Calculated properties

Q: What does r²SCAN give for Ba2HgMoO6 (Fm-3m)?
A: The strong-absorption onset (α = 10 μm⁻¹) is 3.548 eV, the R(589 nm) is 19.75 %, the refractive index n (λ = 589 nm) is 2.600, the imaginary part of the refractive index at 589 nm is 0.000, the refractive index n (λ = 193 nm) is 2.087 and the imaginary part of the refractive index at 193 nm is 0.800.

Task: estimate the TM result for Mg2RuGa (P63/mmc).
Answer: DOS near E_F (about ±0.2 eV) 0.516 states/eV per atom

Q: What does MACE-MPA-0 (machine-learned potential) give for NaSbO2 (C2/c, No. 15)?
A: The bulk modulus K is 37 GPa.

Q: What does BLYP give for ordered In0.8Al0.2Sb0.8As0.2 (R3m, No. 160)?
A: The computed bandgap energy is 0.0 eV.

Q: What does GGA-PBEsol give for potassium gallium hydride (K2GaH5) (P4/mmm, No. 123) (remark: doubtful: two programs disagree under PBEsol; without LO-TO splitting)?
A: The highest phonon wavenumber at q = 0 (without LO–TO splitting) is 1461 1/cm.

Q: What does GGA-PBEsol give for MnFePtCo intermetallic (Imm2, No. 44)?
A: The DOS near E_F (about ±0.4 eV) is 1.326 states/eV per atom, the VRH shear modulus G is 118.7 GPa, the modulus of elasticity (Hill average) is 294.2 GPa, the frequency of the highest optical mode at Γ in the computed cell is 260.3 1/cm, the largest on-site spin moment is 2.514 μ_B and the Poisson's ratio (Hill) is 0.239.

Q: What does r²SCAN give for antifluorite Rb2O?
A: The VRH shear modulus G is 10.51 GPa, the modulus of elasticity (Hill average) is 28.02 GPa, the elastic modulus C11 is 63.42 GPa, the elastic modulus C12 is 10.30 GPa and the elastic modulus C44 is 4.99 GPa.

Task: estimate the mBJ result for silver copper sulfide (AgCuS) (Cmcm, No. 63) (-2% isotropic strain within the (001) plane).
Answer: computed bandgap energy 0.5 eV
Measurements on unstrained AgCuS (room-temperature orthorhombic (beta), Cmc21) find a band gap of 0.9 eV (optical diffuse reflectance).

Task: estimate the HSE result for R-Nb2O5.
Answer: computed minimum direct band gap 4.507 eV and harmonic mean of the directional hole effective masses 1.875 m_0
In experiments on Nb2O5 (orthorhombic, Pbam), the band gap is 3.5 eV.

Q: What does HSE06+D3 give for CO2-III (Cmce, No. 64) (+0.75% isotropic strain within the (010) plane)?
A: The computed bandgap energy is 8.3 eV.

Task: estimate the PET-MAD-S 1.6 (machine-learned potential) result for lanthanum lutetium iridium selenide (LaLu5IrSe2) (Amm2, No. 38) (remark: doubtful: it relaxed to a cell whose proportions differ from the given one's by over 8%; without LO-TO splitting).
Answer: highest phonon wavenumber at q = 0 (without LO–TO splitting) 156 1/cm

Task: estimate the r2SCAN+D3(BJ)-ATM+SOC result for C4H5Cl3O3 (P-1) (at 6 GPa).
Answer: computed minimum direct band gap 4.717 eV

Task: estimate the SevenNet-l3i5 (machine-learned potential) result for Hf2Co3Ni4 intermetallic (C2/m, No. 12) (-1.6% isotropic strain within the (010) plane).
Answer: E_strained − E_unstrained 5.717 meV atom⁻¹ and avg. in-plane stress (+ = tension) -4.490 GPa

Q: What does HSE06+D3 give for CH3Cl (Cmc2_1, No. 36) (at p = 3 GPa)?
A: The longest C bond length in the first coordination shell is 1.085 Å and the relative change in volume ΔV/V_0 is -19.28 %.

Q: What does HSE give for GdCdAsO (P4/nmm, No. 129) (using the GdZnAsO cell parameters) (remark: doubtful: the k-points may have missed a band edge, or a crossing of bands)?
A: The computed bandgap energy is 1.9 eV.

Task: estimate the r²SCAN result for V3NiGe2Si2 (Pmm2).
Answer: density 6.435 g/cm³, average distance from each atom to its closest neighbor 2.478 Å, unit-cell edge length a 2.746 Å, lattice parameter b 7.594 Å, lattice constant c 5.110 Å and average first-shell bond length around the V site 2.678 Å

Q: What does r²SCAN give for Au2HfS2Se (C2/m, No. 12)?
A: The conduction-band effective mass is 0.54 m_0.

Task: estimate the r²SCAN result for ZnO (R3m) (-2% biaxial strain in the (10-10) plane).
Answer: conduction-band effective mass 0.19 m_0
When unstrained ZnO (P63mc) is measured, the electron mass is 0.27 m_e (mean value).

Task: estimate the OFR2 result for 5H-BaVO3.
Answer: DOS near E_F (about ±0.4 eV) 0.358 states/eV per atom

Task: estimate the r²SCAN result for lithium silver fluoride (Li2AgF3) (P-3m1, No. 164).
Answer: median photon energy of the optical transitions 9.966 eV

Q: What does N12 give for silver indium fluoride (Ag2InF5) (Cmcm, No. 63) (remark: doubtful: it includes the strain energy of another functional's geometry)?
A: The ΔH_f is -1.8 eV per atom.

Q: What does r²SCAN give for barium palladium phosphide (Ba2Pd3P3) (Immm, No. 71)?
A: The mean atomic volume is 21 A^3/atom.

Task: estimate the HSE result for ordered Mg0.5Zn0.5LaGe (Immm, No. 71).
Answer: Debye temperature from elastic constants 301.9 K

Q: What does GGA-PBEsol give for lithium aluminum selenide (LiAlSe2) (I-42d, No. 122)?
A: The mean atomic volume is 23 A^3/atom.